DFT results

## AlN2OTi4 (Amm2)
DFT-HSE06 results
theoretical VBM–CBM gap: 0.00 eV

## ordered Mg0.25Cd0.75S0.5Te0.5(010) surface (Cm), film 8.7 angstroms in thickness
DFT-r2SCAN results
theoretical VBM–CBM gap: 2.25 eV

## NiB (Cmcm), (001) surface, 10.4 Å film
r2SCAN+rVV10 results
theoretical VBM–CBM gap: 0.00 eV
experimental value: bulk NiB (Cmcm): band gap = 0 eV (metallic, no gap)

## HfO8SiTi2 (Cmm2)
GW (G0W0 from PBE) results
theoretical VBM–CBM gap: 3.44 eV

## MgI2 (magnesium iodide) (R-3m)
HISS results
theoretical VBM–CBM gap: 4.93 eV

## Nb3CoSb (niobium cobalt antimonide) (P2_1/m)
DFT-r2SCAN results
theoretical VBM–CBM gap: 0.00 eV

## AtCd4Cl7 (P1)
optPBE-vdW results
theoretical VBM–CBM gap: 2.32 eV

## intermetallic Au2CuZn4 (R-3m)
WC results
theoretical VBM–CBM gap: 0.00 eV

## ZnVO3 (zinc vanadium oxide) (Cmcm)
DFT-r2SCAN results
theoretical VBM–CBM gap: 1.72 eV

## ZrS3 (zirconium sulfide) (P2_1/m), nanosheet, 1L
r2SCAN+D3(BJ) results
theoretical VBM–CBM gap: 1.49 eV
experimental value: bulk ZrS3 (monoclinic, P21/m): optical gap = 2.17 eV (single crystal, optical transmission)

## Hf2PdSi2 (hafnium palladium silicide) (Immm)
DFT-PBEsol results
theoretical VBM–CBM gap: 0.00 eV

## rock-salt SY(001) surface, film 8.2 angstroms in thickness
DFT-HSE06 results
theoretical VBM–CBM gap: 0.00 eV
experimental value: bulk SY (Fm-3m): band gap = 0 eV (a metal, no gap)

## intermetallic AuAg3(010) surface (C2/m), film 8.6 angstroms in thickness
DFT-PBEsol results
theoretical VBM–CBM gap: 0.00 eV

## Na2TiF6 (sodium titanium fluoride) (P-31m)
DFT-HSE06 results
theoretical VBM–CBM gap: 7.19 eV

## Rh3Co7 (Amm2), (010) surface, 12.8 Å film
GAM results
theoretical VBM–CBM gap: 0.00 eV

## Sr2InAu3Ge4 (P-4m2)
DFT-r2SCAN results
theoretical VBM–CBM gap: 0.00 eV

## RbKCdO2 (rubidium potassium cadmium oxide) (I4mm), (110)-oriented surface, film 5.6 angstroms in thickness
DFT-r2SCAN results
theoretical VBM–CBM gap: 2.16 eV

## Li2ZrO3 (lithium zirconium oxide) (Cmmm), (100)-oriented surface, film 6.3 angstroms in thickness
HSEsol results
theoretical VBM–CBM gap: 3.29 eV
experimental value: bulk Li2ZrO3 (C2/c): smallest direct gap = 5.5 eV (powder, UV-vis diffuse reflectance)

## Hf4ZrC2N3 (I4mm), (110) surface, 9.1 Å film
DFT-r2SCAN results
theoretical VBM–CBM gap: 0.00 eV

## Zr2O (zirconium oxide) (P4_2/mnm)
DFT-HSE06 results
theoretical VBM–CBM gap: 0.00 eV

## Ni8N (nickel nitride) (Fm-3m), (111)-oriented surface, film 8.2 angstroms in thickness
DFT-HSE06 results
theoretical VBM–CBM gap: 0.00 eV

## intermetallic CaHgSn(10-10) surface (P6_3mc), film 4.2 angstroms in thickness
DFT-HSE06 results
theoretical VBM–CBM gap: 0.00 eV

## Ba2InPbP (barium indium lead phosphide), (010)-oriented film, film thickness ~10 Å, plane indexed on the ordered lattice, Al replacing the outermost In atoms
HSEsol results
theoretical VBM–CBM gap: 0.55 eV

## InAlS3 (indium aluminum sulfide) (Cmc2_1)
GW (G0W0 from PBE) results
theoretical VBM–CBM gap: 3.11 eV